| crystal | symmetry | case | functional | remark | result | lab value |
|---|---|---|---|---|---|---|
| CuAg3V4O12 | No. 71 | +1.5% isotropic strain within the (001) plane | PBEsol | doubtful: the average over energy may be far from the value at the Fermi level itself, and can even change the other way | average DOS within approximately ±0.4 eV of the Fermi level 0.400 states/eV per atom | - |
| Sr4TiGeO8 | No. 65 | fixed Sr4SiGeO8 cell | LAK | doubtful | electron effective mass m* 1.70 mₑ | - |
| Ti4CoCu3 | No. 107 | -1.6% isotropic strain within the (001) plane | HSE06 | - | atomic volume 14 A^3/atom | - |
| Cu2SrSe2 | P-3m1 | - | PBEsol | - | hole effective mass mh* harmonically averaged over directions 0.182 mₑ | - |
| Cu3Fe7Ni2Pd2 | P4mm | - | SevenNet-0 (machine-learned potential) | - | bulk modulus B0 170 GPa | - |
| SmIr3B | No. 221 | +0.75% isotropic strain within the (001) plane | PBEsol | - | net spin moment 1.0 μ_B/atom | - |
| Fe3Pb4 | No. 12 | - | PBEsol | - | formation energy per atom 0.4 eV atom⁻¹ | - |
| Yb2PdPtSb2 | No. 115 | - | mBEEF | - | atomic volume 23 A^3/atom | - |
| vacancy-ordered double perovskite cesium tellurium bromide | - | +1.5% [001] uniaxial strain | r²SCAN | - | atomic volume 38 A^3/atom | unstrained Cs2TeBr6 (Fm-3m): volume = 35.71 Å³/atom (diffraction) |
| TiSnS2Se2 | Cm | - | rev-vdW-DF2 | - | atomic volume 23 A^3/atom | - |
| Nb2AlC MAX phase | - | - | SevenNet-0 (machine-learned potential) | - | atomic volume 15 A^3/atom | - |
| LaSc2Si4 | No. 71 | -1.5% biaxial (001) strain at constant perpendicular cell length | MACE-MPA-0 (machine-learned potential) | - | E_strain 6.135 meV atom⁻¹; mean in-plane normal stress in the tension-positive convention -3.475 GPa | - |